ordered CuTe0.5Se0.5 (P-6m2), -3% equibiaxial strain in (0001), other strain components zero; revPBE (remark: without LO-TO splitting); maximum zone-center phonon frequency (no LO-TO splitting) 175 cm-1
La2SbF2Cl (P4mm); DFT (r2SCAN); lowest optical phonon frequency at Γ (imaginary shown as negative) 59.43 cm-1
Ag2CuSn (Pm); DFT (PBE); heat of formation 0.03 eV atom⁻¹
SnZnSSe, sheet, -2% uniaxial strain in its plane, at right angles to a shortest lattice vector; hybrid DFT (HSE06) (remark: doubtful); E_vac − E_CBM 4.46 eV
intermetallic LaAuAl3 (I4mm); BLYP; electronic DOS in a window of about ±0.2 eV centered on the Fermi energy 0.294 states/eV per atom
hafnium carbide (HfC) (P6_3/mmc); revTPSS; cell volume per atom 14.6 A^3/atom
GeSSe, two-dimensional (2D) nanosheet, in-plane ε_xx = ε_yy = +0.8%; hybrid DFT (HSE06) (remark: doubtful); E_vac − E_CBM 5.30 eV
hexagonal Sm2O3 (P-3m1); DFT-LDA; electronic DOS in a window of about ±0.2 eV centered on the Fermi energy 3.107 states/eV per atom; spin polarisation in the vicinity of the Fermi level 100 %; largest local magnetic moment (spin contribution) 5.071 Bohr magnetons
L10 FePd, magnetic moments reversed on every other (100) plane; DFT (PBEsol); electronic DOS in a window of about ±0.4 eV centered on the Fermi energy 1.090 states/eV per atom; largest local magnetic moment (spin contribution) 2.887 Bohr magnetons; total energy with respect to the ferromagnetically initialised solution 96.62 meV per Fe atom; vs measured: FePd (P4/mmm): ordered moment = 3.01 μB (for Fe, extrapolated from room temperature to 0 K, by neutron diffraction)
tin bismuth telluride (SnBi2Te4), two-dimensional (2D) nanosheet; DFT (PBE) (remark: doubtful: it includes the strain energy of another functional's geometry); heat of formation -0.24 eV atom⁻¹
LiInFe4O8 (F-43m); rSCAN (remark: not the ground state; doubtful); magnetic moment per atom 1.43 μB per atom
ordered Ta0.25Nb0.75Co2 (P-4m2); DFT-LDA; electronic DOS in a window of about ±0.4 eV centered on the Fermi energy 1.441 states/eV per atom
calcium zinc oxide (Ca5ZnO6) (P-6m2); DFT (r2SCAN); cell volume per atom 15.7 A^3/atom
GaAlN2 (P4/mmm); DFT (PBE); c33 365.8 GPa; c44 247.0 GPa
Ba2Hg3As2O2 (I4/mmm); DFT (r2SCAN) (remark: doubtful); electronic DOS in a window of about ±0.2 eV centered on the Fermi energy 0.080 states/eV per atom
Pb5SeTe4 (R-3m), -3% uniaxial strain along [11-20]; MACE-MPA-0 (machine-learned potential); total energy per atom referenced to zero strain 4.099 meV per atom; longitudinal stress in uniaxial tension (+) or compression (−) -1.259 GPa
vanadium molybdenum sulfide (VMoS5) (I4mm); DFT (PBE); mass per unit volume 2.383 g cm⁻³; average nearest-neighbor distance 2.219 Å; lattice constant a 6.251 Å; lattice constant c 10.96 Å; mean distance between the sulfur site and the 2 closest atoms 2.260 Å
ScBN2 (Aem2), fixed AlBN2 cell; r2SCAN+rVV10; average nearest-neighbor distance 1.519 Å; mean distance between the scandium site and the 3 closest atoms 2.041 Å
hexagonal close-packed Mg; DFT (PBE); cell volume per atom 22.8 A^3/atom; vs measured: volume = 23.79 Å³/atom (diffraction)
4H-ZnS, +1.5% equibiaxial strain in (0001), other strain components zero; DFT (r2SCAN); hole effective mass (harmonic mean over directions) 0.436 m_e; vs measured: unstrained ZnS (phase not stated): hole mass = 0.58 m_e (300 K, zincblende and wurtzite not distinguished)
platinum nickel germanide (PtNiGe2) (Pmc2_1), uniaxial strain ε = -0.5% along [100]; DFT (PBE); electronic DOS in a window of about ±0.2 eV centered on the Fermi energy 0.285 states/eV per atom; total energy per atom referenced to zero strain 0.192 meV per atom; longitudinal stress in uniaxial tension (+) or compression (−) -0.632 GPa
aluminum selenide (Al6Se7) (P2_1/m), under biaxial strain of +1% in the (100) plane; DFT (PBE); total energy per atom referenced to zero strain 1.120 meV per atom; direction-averaged in-plane stress σ_ip (positive for tension) 0.897 GPa
tungsten molybdenum oxide (W2MoO9) (Cmmm), shear strain of +1.12% between the [010] and [100] directions; DFT (PBEsol) (remark: doubtful: the gap is so narrow that the bands may be inverted); m_e* 0.22 m_e
Al4P3As (R3m); MACE-MPA-0 (machine-learned potential); G_Hill 41.95 GPa; aggregate Young's modulus Y (VRH) 109.5 GPa; c11 159.7 GPa; c12 65.31 GPa; c13 55.06 GPa; c33 172.3 GPa